First-principles data

At the r²SCAN with independent particles and HSE06's gap, at long wavelengths level, δ-GaSe shows a long-wave birefringence by independent particles of 0.017 and a long-wave refractive index by independent particles of 2.71. As measured, GaSe (phase not stated) has a size of the birefringence of 0.373 (single crystal, negative (ne < no)) and a refractive index of 2.6 (mid-infrared).
According to r²SCAN with independent particles and HSE06's gap, at long wavelengths, β-MgMoO4 has a long-wave birefringence by independent particles of 0.033 and a long-wave refractive index by independent particles of 1.94. Experiment gives it a refractive index of 1.82 (powder, at 589 nm, least principal value, grain immersion in white light).
According to r²SCAN with independent particles and HSE06's gap, at long wavelengths, trigonal Ga4Ge2As4H5BrCl4 (space group P3m1) has a long-wave birefringence by independent particles of 0.422 and a long-wave refractive index by independent particles of 2.38.
At the r²SCAN+U with independent particles and r²SCAN+U's gap, at long wavelengths level, FeGaRh2O6 (space group Pc) shows a long-wave birefringence by independent particles of 0.047 and a long-wave refractive index by independent particles of 2.96.
At the r²SCAN+U with independent particles and r²SCAN+U's gap, at long wavelengths level, orthorhombic YCuO3 (space group Pnma) shows a long-wave birefringence by independent particles of 0.225 and a long-wave refractive index by independent particles of 3.34.
At the r²SCAN+U with independent particles and r²SCAN+U's gap, at long wavelengths level, tenorite (CuO) shows a long-wave birefringence by independent particles of 0.443 and a long-wave refractive index by independent particles of 2.59. Measurements on it find a size of the birefringence of 0.54 (tenorite, single crystal) and a refractive index of 2.63 (at 589 nm, 298 K).
According to r²SCAN+rVV10 with independent particles and HSE06's gap, at long wavelengths, orthorhombic Na3Cu3SeS2 (space group Cmcm) has a long-wave birefringence by independent particles of 0.469 and a long-wave refractive index by independent particles of 2.45.
At the r²SCAN with independent particles and HSE06's gap, at long wavelengths level, hexagonal K3LiCuSiAs3 (space group P-6) shows a long-wave birefringence by independent particles of 0.882 and a long-wave refractive index by independent particles of 2.74.
At the r²SCAN+rVV10 with independent particles and HSE06's gap, at long wavelengths level, monoclinic Ga4As4H4IBr3 (space group Pm) shows a long-wave birefringence by independent particles of 0.243 and a long-wave refractive index by independent particles of 2.40.
At the r²SCAN+U with independent particles and r²SCAN+U's gap, at long wavelengths level, orthorhombic HoCuO3 (space group Pnma) shows a long-wave birefringence by independent particles of 0.234 and a long-wave refractive index by independent particles of 3.32.
According to r²SCAN+rVV10 with independent particles and HSE06's gap, at long wavelengths, MgP3Te (space group P21) has a long-wave birefringence by independent particles of 0.438 and a long-wave refractive index by independent particles of 2.80.
At the r²SCAN+rVV10 with independent particles and HSE06's gap, at long wavelengths level, tetragonal Zn4Ga2Te5 (space group I41/amd) shows a long-wave birefringence by independent particles of 0.087 and a long-wave refractive index by independent particles of 2.98.
At the r²SCAN+rVV10 with independent particles and HSE06's gap, at long wavelengths level, monoclinic LiMgGa2AlTe4 (space group P21/c) shows a long-wave birefringence by independent particles of 0.149 and a long-wave refractive index by independent particles of 2.76.
At the r²SCAN with independent particles and HSE06's gap, at long wavelengths level, Na5CuSb2 (space group Pmma) shows a long-wave birefringence by independent particles of 0.426 and a long-wave refractive index by independent particles of 3.00.
According to r²SCAN+U with independent particles and r²SCAN+U's gap, at long wavelengths, Cr3Rh2O12 (space group Pbcn) has a long-wave birefringence by independent particles of 0.224 and a long-wave refractive index by independent particles of 3.05.
According to r²SCAN+rVV10 with independent particles and HSE06's gap, at long wavelengths, InS (space group P63/mmc) has a long-wave birefringence by independent particles of 0.128 and a long-wave refractive index by independent particles of 2.55.
At the r²SCAN with independent particles and HSE06's gap, at long wavelengths level, Zn3SnGeTe5 (space group R3m) shows a long-wave birefringence by independent particles of 0.229 and a long-wave refractive index by independent particles of 3.67.
At the r²SCAN+rVV10 with independent particles and HSE06's gap, at long wavelengths level, orthorhombic Na2Cu2SeS (space group Pmmn) shows a long-wave birefringence by independent particles of 0.497 and a long-wave refractive index by independent particles of 2.49.
According to r²SCAN with independent particles and HSE06's gap, at long wavelengths, tetragonal LiLaInNbN4 (space group I-4) has a long-wave birefringence by independent particles of 0.153 and a long-wave refractive index by independent particles of 2.56.
At the r²SCAN with independent particles and HSE06's gap, at long wavelengths level, triclinic Si3F10 (space group P-1) shows a long-wave birefringence by independent particles of 0.192 and a long-wave refractive index by independent particles of 1.37.
According to r²SCAN+U with independent particles and r²SCAN+U's gap, at long wavelengths, bixbyite Ti2O3 (space group Ia-3) has a long-wave birefringence by independent particles of 0.000 and a long-wave refractive index by independent particles of 2.49.
According to r²SCAN+rVV10 with independent particles and HSE06's gap, at long wavelengths, Ba10ThTe24 (space group P422) has a long-wave birefringence by independent particles of 0.694 and a long-wave refractive index by independent particles of 2.93.
At the r²SCAN+U+rVV10 with independent particles and r²SCAN+U+rVV10's gap, at long wavelengths level, orthorhombic DyCuO3 (space group Pnma) shows a long-wave birefringence by independent particles of 0.217 and a long-wave refractive index by independent particles of 3.32.
At the r²SCAN with independent particles and HSE06's gap, at long wavelengths level, trigonal Li6Zn2In4Ga8Se12S5 (space group P-3m1) shows a long-wave birefringence by independent particles of 0.024 and a long-wave refractive index by independent particles of 2.58.
At the r²SCAN+rVV10 with independent particles and HSE06's gap, at long wavelengths level, tetragonal RbBaTiNbO6 (space group P4mm) shows a long-wave birefringence by independent particles of 0.076 and a long-wave refractive index by independent particles of 2.23.
According to r²SCAN+rVV10 with independent particles and HSE06's gap, at long wavelengths, tetragonal NaPrS2 (space group P4/mmm) has a long-wave birefringence by independent particles of 0.220 and a long-wave refractive index by independent particles of 2.36.
According to r²SCAN with independent particles and G0W0's gap, at long wavelengths, Mg3P2 (space group P-3m1) has a long-wave birefringence by independent particles of 0.095 and a long-wave refractive index by independent particles of 2.76.
At the r²SCAN+U with independent particles and r²SCAN+U's gap, at long wavelengths level, monoclinic Ca2CuTaO6 (space group P21/c) shows a long-wave birefringence by independent particles of 0.050 and a long-wave refractive index by independent particles of 2.82.
At the r²SCAN+U with independent particles and r²SCAN+U's gap, at long wavelengths level, monoclinic Ba2CuO3 (space group C2/m) shows a long-wave birefringence by independent particles of 2.303 and a long-wave refractive index by independent particles of 3.13.
According to r²SCAN+U with independent particles and r²SCAN+U's gap, at long wavelengths, V2WO6 (space group P-31m) has a long-wave birefringence by independent particles of 0.214 and a long-wave refractive index by independent particles of 3.03.
According to r²SCAN with independent particles and HSE06's gap, at long wavelengths, tetragonal LaAcTc2O10 (space group P-4m2) has a long-wave birefringence by independent particles of 0.117 and a long-wave refractive index by independent particles of 2.09.
According to r²SCAN with independent particles and HSE06's gap, at long wavelengths, cubic CsAu (space group Fm-3m) has a long-wave birefringence by independent particles of 0.000 and a long-wave refractive index by independent particles of 2.09.